DFT results

WC run on IrMo3Pt2 (P4/mmm) finished: calculated VBM–CBM gap = 0.0 eV
HISS run on FeNb3 (Fm-3m) (remark: doubtful: a missing or small moment may come from starting with too little spin, or none) finished: density of electronic states g(E) within roughly 0.2 eV on either side of the Fermi level = 0.751 states/eV per atom, average band velocity magnitude at EF = 4.384 10⁵ m/s
HSE06 run on K2YBiS4 (P2/m), +1.5% uniaxial strain along [100] finished: average volume per atom = 27 A^3/atom
PBEsol run on CuGa2LaMg (I-4m2) finished: C33 = 104.9 GPa, C44 = 51.48 GPa, orientationally averaged unscreened plasma frequency = 4.863 eV, ħω_p,ab = 4.531 eV, Drude plasma energy ħω_p along the c axis = 5.468 eV, (ρλ)_avg over directions = 14.07 10⁻¹⁶ Ω m²
r2SCAN run on w-BN (P63mc), -1.2% uniaxial strain along [1-100] finished: calculated Eg^dir = 8.961 eV [expt.: BN (hexagonal (layered), P63/mmc): smallest direct gap 6.42 eV (film, 300 K, photocurrent excitation spectroscopy)]
PET-OMat-S (machine-learned potential) run on zinc-blende gallium nitride finished: lattice thermal conductivity (κxx + κyy + κzz)/3 at room temperature = 186.5 W m⁻¹ K⁻¹, isotopically pure lattice thermal conductivity κ_pure at room temperature, averaged over x, y and z = 265.9 W m⁻¹ K⁻¹ [expt.: GaN (P63mc): thermal conductivity 2.2 W/(cm K) (n-type)]
HISS run on ordered Cd0.2Hg0.8Te (R3m) finished: average volume per atom = 35 A^3/atom
HSE12 run on AgAlSe4Si (I-4) (remark: without LO-TO splitting) finished: maximum zone-center phonon frequency (no LO-TO splitting) = 429 1/cm
PBEsol run on AuPdPt10 (C2/m) finished: compression modulus = 270 GPa
LDA run on TaVW2 (Imm2) finished: density of electronic states g(E) within roughly 0.2 eV on either side of the Fermi level = 0.770 states/eV per atom, average band velocity magnitude at EF = 4.955 10⁵ m/s
HSE06 run on VO (P4/nmm) finished: calculated VBM–CBM gap = 0.0 eV
PBEsol run on AtCl2Li3 (Imm2), -2.4% biaxial strain in the (001) plane finished: average volume per atom = 24 A^3/atom
PET-OMat-S (machine-learned potential) run on AgCu4Ti (F-43m), +4.5% shear strain between [001] and [110] (remark: without LO-TO splitting) finished: maximum zone-center phonon frequency (no LO-TO splitting) = 354 1/cm
PBEsol run on Ti2CrN (R-3m), on the lattice of Zr2CrN finished: calculated VBM–CBM gap = 0.0 eV
PBEsol run on B2Ru2Zn (P4/mbm) finished: ΔHf = -0.2 eV/atom
MACE-MPA-0 (machine-learned potential) run on ordered Al0.5In0.5P0.25As0.25Sb0.5 (Cm) finished: average volume per atom = 28 A^3/atom